First-principles data

compound; space group; case; theory; cell volume per atom [Å³/atom]; experiment
monoclinic LiVO3; C2/c, no. 15; -; r2SCAN+rVV10; 11.4; -
Ca3GaN3; P63/m; -; r²SCAN; 16.0; -
Bi3GaTa12O36; Cm, no. 8; spin-unpolarized; r2SCANh; 13.2; -
Lu6ScIn5O18; Cm, no. 8; -; r2SCANh; 13.4; -
Zn2InPN4; Pc, no. 7; -; r2SCAN+rVV10; 11.5; -
Sc2CuGa8; P4/mmm, no. 123; -; r²SCAN; 16.7; -
Rh4Be3Si; I4/mmm, no. 139; -; r²SCAN; 11.0; -
Zr7TaC8; Fm-3m, no. 225; -; r²SCAN; 12.8; -
La2Hf2O7; P21/c; -; r²SCAN; 16.2; -
Mg3PdCu; Cmcm; -; PBEsol; 16.7; -
RbVN2; I-42d, no. 122; -; r2SCAN+rVV10; 16.8; -
CuZn2InSe4; I-42m; -; r²SCAN; 23.6; -
LiTiIrAl; F-43m, no. 216; -; r²SCAN; 14.0; -
Al4Si; I4/m, no. 87; -; r²SCAN; 15.4; -
CuTa2Te4; Pm, no. 6; -; r²SCAN; 24.7; -
1T-Gd2CCl2; P-3m1; -; r2SCAN+rVV10; 22.4; volume 23.20 Å³/atom (diffraction)